Experimentally, CdTe (F-43m) has a zone-centre LO phonon of 169 cm⁻¹ (cubic, 298 K, Raman scattering). At the PBE+D3 level, zinc-blende CdTe [F4̄3m] shows a highest zone-centre mode frequency (LO/TO splitting included) of 163 1/cm and a longitudinal optical phonon frequency at the Γ point of 163 1/cm.

Experiment gives GdNi (Cmcm) a volume of 20.62 Å³/atom (diffraction). At the vdW-DF-cx level, GdNi [Cmcm] shows a volume per atom of 19.6 Å^3/atom.

According to r2SCAN meta-GGA, 1T-TiSe₂ has an E_form of -1.30 eV atom⁻¹.

Experiment gives RbPb2Br5 (I4/mcm) a = 8.445, c = 14.593 Å (tetragonal (NH4)Pb2Br5 type, 300 K, synchrotron X-ray powder diffraction). At the optB88-vdW level, RbPb₂Br₅ [I4/mcm] shows a lattice constant a of 8.480 Å and a unit cell dimension c of 14.383 Å.

As measured, Nb5Ge3 (I4/mcm) has a = 10.14, c = 5.15 Å (W5Si3 type). According to BLYP, Nb₅Ge₃ [I4/mcm] has a lattice constant a of 10.350 Å and a unit cell dimension c of 5.255 Å.

When Ca3Fe2Si3O12 (Ia-3d) is measured, the formation enthalpy is -1376.8 kcal/mol (andradite). According to DFT (PBEsol), andradite (Ca₃Fe₂Si₃O₁₂) has an E_form of -2.62 eV atom⁻¹.

As measured, Cr3C2 (Pnma) has a shear modulus of 182 GPa (polycrystal, ultrasonic interferometry), a Young's modulus of 373 GPa (orthorhombic, ceramic) and a Poisson's ratio of 0.28. At the rev-vdW-DF2 level, Cr₃C₂ [Pnma] shows an isotropic shear modulus of 174 GPa, an isotropic modulus of elasticity E of 444 GPa, an isotropic Poisson ratio ν of 0.277, a single-crystal elastic constant C11 of 497 GPa, a single-crystal elastic constant C12 of 227 GPa and a single-crystal elastic constant C13 of 242 GPa.

According to HSE06+D3, Tl₄Ta₂S₁₁ [P1̄] has an E_form of -0.61 eV atom⁻¹.